crystal	symmetry	case	functional	result	measured
ZrNF	P2$_1$/c	-	HSE	theoretical smallest valence-to-conduction band separation at the same k-point 3.75 eV; bandgap calculated with spin–orbit coupling (SOC) 3.29 eV; crystal density 5.45 g cm⁻³; signed distance to the hull of all other phases (positive above) -95 meV/atom	-
ScInS3	P21/m	-	r2SCAN+rVV10	theoretical smallest valence-to-conduction band separation at the same k-point 1.78 eV	-
MoY$_3$O$_6$	R$\bar{3}$	-	HSE	theoretical smallest valence-to-conduction band separation at the same k-point 3.24 eV; bandgap calculated with spin–orbit coupling (SOC) 3.17 eV; crystal density 5.43 g cm⁻³	-
CaFe2O4-type Sc$_2$SrO$_4$	-	-	HSE	theoretical smallest valence-to-conduction band separation at the same k-point 5.15 eV; bandgap calculated with spin–orbit coupling (SOC) 5.15 eV	-
SnIn$_2$Te	I$\bar{4}$2d	-	HSE	theoretical smallest valence-to-conduction band separation at the same k-point 0.34 eV; bandgap calculated with spin–orbit coupling (SOC) 0.14 eV	-
(C$_6$H$_{13}$N$_2$)(H$_2$AsO$_4$)·H$_2$O	P$\bar{1}$	-	HSE	theoretical smallest valence-to-conduction band separation at the same k-point 5.61 eV; bandgap calculated with spin–orbit coupling (SOC) 5.59 eV	-
GaSe	P-6m2	-	HSE	theoretical smallest valence-to-conduction band separation at the same k-point 1.85 eV; bandgap calculated with spin–orbit coupling (SOC) 1.82 eV	smallest direct gap = 2.13 eV (10 K, quoted from Cingolani 1988), band gap = 2.0 eV (300 K)
KRbTe$_2$	Pmc2$_1$	-	HSE	theoretical smallest valence-to-conduction band separation at the same k-point 1.68 eV; bandgap calculated with spin–orbit coupling (SOC) 1.52 eV	-
SnKBr$_3$	Pnma	-	HSE	theoretical smallest valence-to-conduction band separation at the same k-point 3.43 eV	-
Cu2Ga2SeS3	C2	-	HSE	theoretical smallest valence-to-conduction band separation at the same k-point 1.94 eV; bandgap calculated with spin–orbit coupling (SOC) 1.93 eV; crystal density 4.65 g cm⁻³; signed distance to the hull of all other phases (positive above) 5 meV/atom	CuGaS1.5Se0.5 (alloy, I-42d): band gap = 2.29 eV (experimental value quoted from Samanta), optical gap = 2.14 eV (temperature not clearly stated, probably 77 K, absorption)
T2-MgAl2C2	P-3m1	-	HSE	theoretical smallest valence-to-conduction band separation at the same k-point 3.84 eV	-
W$_8$ZnBa$_7$O$_{32}$	I$\bar{4}$	NM calculation	B3LYP	theoretical smallest valence-to-conduction band separation at the same k-point 5.87 eV; crystal density 6.21 g cm⁻³	-
NaTiO$_4$B	Pnma	-	HSE	theoretical smallest valence-to-conduction band separation at the same k-point 3.62 eV	-
HgGa4Sb4Te	R3m	-	HSE06+D3	theoretical smallest valence-to-conduction band separation at the same k-point 0.79 eV; bandgap calculated with spin–orbit coupling (SOC) 0.52 eV; crystal density 6.33 g cm⁻³; signed distance to the hull of all other phases (positive above) 10 meV/atom	-
SrB$_2$O$_4$	Pbcn	-	HSE	theoretical smallest valence-to-conduction band separation at the same k-point 6.94 eV; bandgap calculated with spin–orbit coupling (SOC) 6.84 eV	-
K$_3$BS$_3$	P2$_1$/c	-	HSE	theoretical smallest valence-to-conduction band separation at the same k-point 3.81 eV	-
Cu2CdSnTe2S2	Fmm2	-	r2SCANh	theoretical smallest valence-to-conduction band separation at the same k-point 0.60 eV; crystal density 5.54 g cm⁻³; signed distance to the hull of all other phases (positive above) 48 meV/atom	-
defect chalcopyrite CdAl2Te4	I-4	-	HSE	theoretical smallest valence-to-conduction band separation at the same k-point 2.58 eV	-
monoclinic BiLaOS$_2$	-	-	HSE	theoretical smallest valence-to-conduction band separation at the same k-point 1.25 eV	BiLaOS2 (layered BiS2-type, P4/nmm): band gap = 1.1 eV (ceramic, 300 K, ultraviolet photoemission)
PbCa$_2$O$_4$	Pbam	-	HSE	theoretical smallest valence-to-conduction band separation at the same k-point 3.13 eV; crystal density 6.06 g cm⁻³; signed distance to the hull of all other phases (positive above) -34 meV/atom	-
high-temperature BaGeO$_3$	-	-	HSE	theoretical smallest valence-to-conduction band separation at the same k-point 5.55 eV; bandgap calculated with spin–orbit coupling (SOC) 5.48 eV	-
triclinic WO3	P-1	-	HSE	theoretical smallest valence-to-conduction band separation at the same k-point 2.99 eV; bandgap calculated with spin–orbit coupling (SOC) 2.96 eV	band gap = 2.6 eV (δ (triclinic), before transition to ε phase near -40 C)
K$_2$GeBr$_4$Cl$_2$	I4/mmm	-	HSE	theoretical smallest valence-to-conduction band separation at the same k-point 1.83 eV; bandgap calculated with spin–orbit coupling (SOC) 1.78 eV	-
zinc-blende InP	F$\bar{4}$3m	-	HSE	theoretical smallest valence-to-conduction band separation at the same k-point 1.42 eV	band gap = 1.35 eV (300 K)